DFT results

compound, space group, case, theory, mean atomic volume [Å3/atom], measured
hexagonal-diamond germanium, "P63/mmc, #194", uniaxially strained by -2% along [1-100], rSCAN, 22.6, "unstrained Ge (Fd-3m): volume = 22.64 Å³/atom (298 K, diffraction)"
ZnPt2Rh, "Cmmm, #65", ε_biax = -1.5% in the (001) plane, r²SCAN+SOC, 14.1, -
Mn2Sr2OSe2F2, "I4/mmm, #139", -, GGA-PBEsol, 17.2, -
Zn2SSe, "P-4m2, #115", -, DFT-LDA, 20.2, -